Calculated properties

Compound	Space group	System	Method	Remark	Result	expt.
Ir	-	-	PET-OMat-S (machine-learned potential)	-	volume 14.5 Å3/atom	volume = 14.15 Å³/atom (diffraction)
ZnCd2Sb2P4	P-42m	-	SevenNet-0 (machine-learned potential)	-	enthalpy of formation 0.16 eV per atom	-
rock-salt CaSe	Fm-3m	(110) surface, 10.5 Å film	HSE06	-	electron affinity (EA) 2.24 eV	CaSe (Fm-3m): electron affinity = 2.32 eV (temperature dependence of conductivity and thermionic emission)
Ba4HfZrSn2O12	I4/mmm	-	PW91	-	computed Eg 1.96 eV	-
(101)-oriented Na2Zn surface	I4/mcm	4.5 Å film	PBE	-	work function 2.67 eV	-
TiPBr	P3m1	neutral Ti vacancy, 27-atom cell, from the pure elements	LDA	doubtful: it includes the strain energy of another functional's geometry	defect formation enthalpy ΔHf 3.92 eV	-
Hf2InC MAX phase	P6_3/mmc	neutral carbon self-interstitial, 32-atom cell	vdW-DF-cx	-	DOS near EF (about ±0.4 eV) 0.366 states/eV per atom	-
Ge4STe3	Cm	neutral fluorine interstitial defect, 32-atom cell, from the pure elements	r2SCAN	-	defect formation enthalpy ΔHf -2.41 eV	-
SnGeBi4Te8	P-1	sheet, 1 layer	LDA	-	computed Eg 0.65 eV	-
body-centered cubic Li	-	substitutional yttrium atom, 1 in 54	LDA	doubtful: it includes the strain energy of another functional's geometry	substitution energy 0.81 eV	-
2H beta-GaSe	-	free-standing 2D crystal, 1 layer	PET-MAD-S 1.6+D3(BJ) (machine-learned potential)	-	enthalpy of formation -0.63 eV per atom	-
(11-20)-oriented Si3C surface	R3m	9.9 Å film	r2SCAN	-	surface energy per unit area 0.94 J/m^2	-
BAs	Fmm2	sheet, 3 layers	r2SCAN	-	computed Eg 0.55 eV	bulk BAs (cubic (zinc blende), F-43m): band gap = 1.82 eV (single crystal, 300 K, UV-visible absorption)
AlGaN2	-	free-standing 2D crystal	PBE	-	electron affinity (EA) 2.68 eV	-
LiCl	Immm	neutral vacant lithium site, under -2% of biaxial strain in the (110) plane, 32-atom cell	PBEsol	-	mean outward displacement of first-shell atoms from the defect site 0.053 Å; displacement d_max of the most displaced host atom 0.084 Å	-
(100)-oriented Li2AgAlN2 surface	Pmn2_1	6.4 Å film	PBE	doubtful: the cells may differ in a second way, such as a distortion that only some of them made, so their differences needn't come from the stated change	surface energy per unit area 0.57 J/m^2	-
In4AlGa3Sb8	I-4m2	-	PET-MAD-S 1.6+D3(BJ) (machine-learned potential)	-	volume 31.4 Å3/atom	-
3R-MoS2	-	free-standing 2D crystal, 3 layers	HSE06@PBE	doubtful	IP 5.33 eV	MoS2 (2H monolayer, P63/mmc): ionisation energy = 6.02 eV (monolayer, UPS)
(100)-oriented Ga2S2Te surface	I4_1md	7.2 Å film	PBE	-	electron affinity (EA) 3.29 eV	-
GaAl3As3Bi	R3m	-	HSE06	-	computed HOMO-LUMO gap 0.161 eV	-
(10-11)-oriented hcp Rh surface	-	6.2 Å film	PBE	-	DOS near EF (about ±0.2 eV) 1.775 states/eV per atom	-
Zn2Al3	Immm	-	PET-MAD-S 1.6 (machine-learned potential)	-	enthalpy of formation 0.04 eV per atom	-
(100)-oriented NbAs surface	I4_1md	5.2 Å film	PBEsol	-	surface energy per unit area 2.59 J/m^2	-
Ru3Rh	Pm-3m	-	PBEsol	doubtful	mixing enthalpy (reference states: Ru and Rh, both in space group Fm-3m) -10.87 meV atom⁻¹	-
(0001)-oriented Sr3GaN3 surface	P6_3/m	13.4 Å film	PBE	-	electron affinity (EA) 2.67 eV	-
alpha-HGaO2	Pnma	-	HSE06@PBE	-	computed Eg 5.41 eV	HGaO2 (α, Pnma): optical gap = 5.27 eV (direct allowed transition, sol-gel dip-coated film on quartz, UV-VIS absorption)
InGa3N4	P6_3mc	neutral antisite gallium on the indium sublattice, 48-atom cell	HSE06	-	computed widest gap in the density of states around EF 2.376 eV; computed HOMO-LUMO gap 2.376 eV	InGa3N4 (alloy, P63mc): band gap = 2.55 eV (film, 105 nm, 295 K, optical transmission)
RuVCN	P3m1	antimony on the vanadium site (next to 6 N), 1 in 8	rSCAN	doubtful: the average over energy may be far from the value at the Fermi level itself, and can even change the other way	DOS near EF (about ±0.4 eV) 0.591 states/eV per atom	-
MgCdSn2O6	R3	Zn substituting for Cd, 1 in 4	PET-OMat-S (machine-learned potential)	-	substitution energy -0.35 eV	-
GeSiO4	Cmmm	neutral Ge vacancy, 24-atom cell	LDA	-	cell spin magnetic moment 0.056 Bohr magnetons; max. atomic spin moment ms 0.011 Bohr magnetons	-
MgCdZn2S4	R3m	(11-20) surface, 7.8 Å film	PBEsol	-	average nearest-neighbor distance 2.317 Å; slab thickness between the outermost nuclei 6.639 Å; shortest interatomic contact 2.240 Å	-
WC-type VN	P-6m2	carbon on the nitrogen site, 12.5% C	PBEsol	doubtful	DOS near EF (about ±0.4 eV) 0.354 states/eV per atom	-